Computed values

r2SCAN+rVV10 gives SrCO3 [R3m] an average volume per atom of 12 Å³/atom. As measured, SrCO3 (Pnma) has a volume of 12.84 Å³/atom (diffraction).
a search for hops corrected in HSE06 (with a learned potential, which alone relaxed some or all structures) gives HfO2 [Pbca] a lowest barrier to long-range interstitial Cu migration with the HSE06 hybrid functional of 1.94 eV.
r2SCAN+rVV10 predicts that BeInAl2AsSe4 [P1] has a formation energy of -0.8 eV atom⁻¹.
DFT-r2SCAN predicts that ScTa24As16S16 [Pm] has a G of 59 GPa and a tensile modulus of 144 GPa.
DFT-r2SCAN predicts that Cr2GaN MAX phase has a net magnetization of 0.0 μB/atom.
DFT-r2SCAN gives Sr2Bi3FeO12 [C2/m] a volumetric mass density of 6.42 g/cm3, a signed distance to the hull of all other phases (positive above) of 44 meV per atom and a cohesive energy per atom of 4.27 eV atom⁻¹.
r2SCAN+rVV10 gives RbGaC9Te2 [Fmmm] an average volume per atom of 18 Å³/atom.
DFT-r2SCAN gives the (201) surface of OsSeS [P213] a work function φ of 5.0 eV.
DFT-r2SCAN gives La2PbBi [Cmcm] a net magnetization of 0.0 μB/atom.
r2SCAN+rVV10 predicts that a neutral silver vacancy (VAg) in Na7Cu2Ag2TlAs4 [Cm] (Ag-rich regime) has an energy of formation of 0.9 eV.
r2SCAN+D4 gives PtGa3Te [R-3m] a bulk modulus B of 48 GPa.
DFT-r2SCAN gives Hf3Zr5O15 [Fmm2] a calculated lowest direct bandgap of 1.48 eV.
DFT-r2SCAN gives Pt8Ge5As3S8 [P1] a volumetric mass density of 9.54 g/cm3, a signed distance to the hull of all other phases (positive above) of 39 meV per atom, a cohesive energy per atom of 4.61 eV atom⁻¹ and an electronic density of states at the Fermi level N(E_F) of 0.32 per eV per atom.
DFT-HSE06 gives Cu2SiS3 [Imm2] an average volume per atom of 18 Å³/atom.
DFT-HSE06 predicts that Ga2GeTe [P-4m2] has a calculated band gap E_g of 0.9 eV.
r2SCAN+rVV10 predicts that Ta35AgTe5Se5 [P4] has a bulk modulus B of 95 GPa.